{"formula": "ZrWCr₄", "sg": "Pmma", "xc": "r2SCAN", "remark": "doubtful: it includes the strain energy of another functional's geometry", "ΔEf [eV per atom]": 0.2}
{"formula": "Cu₅SnSi", "sg": "P4/mmm", "xc": "PET-OMat-S (machine-learned potential)", "ΔEf [eV per atom]": 0.0}
{"formula": "Cs₂MoBr₅I", "sg": "I4mm", "case": "biaxially strained by -1.5% in the (001) plane", "xc": "r2SCAN", "magnetization M [Bohr magnetons per atom]": 0.2}
{"formula": "CaSb", "sg": "P6₃/mmc", "case": "biaxially strained by +1.5% in the (0001) plane", "xc": "r2SCAN", "remark": "doubtful: the k-mesh, or the interpolation on it, may be too coarse", "c-axis length [Å]": 6.532, "ρ [g/cc]": 4.018, "mean nearest-neighbour (NN) spacing [Å]": 3.248, "shortest Ca–X distance (X in the first shell) [Å]": 3.248, "first-shell Ca bond distance (max.) [Å]": 3.248, "strain along the (0001) plane normal [%]": -0.496}
{"formula": "β-cristobalite silicon(IV) oxide", "sg": "I4̄2d", "case": "+4.5% shear, axes [100] and [001]", "xc": "r2SCAN", "remark": "doubtful: two programs disagree under PBEsol", "harmonic average of the effective mass of holes over crystal directions [mₑ]": 2.722}
{"formula": "PbNb2O6", "sg": "Pmma", "xc": "PBEsol", "atomic volume [Å³ per atom]": 14, "observed": "PbNb2O6 (R3m): volume = 13.62 Å³/atom (diffraction)"}
{"formula": "CrO (chromous oxide)", "sg": "P4₂/mmc", "xc": "PBEsol+SOC", "calculated Eg [eV]": 0.3}
{"formula": "ordered GaP₀.₅As₀.₅", "sg": "P4̄m2", "xc": "r2SCAN", "atomic volume [Å³ per atom]": 21}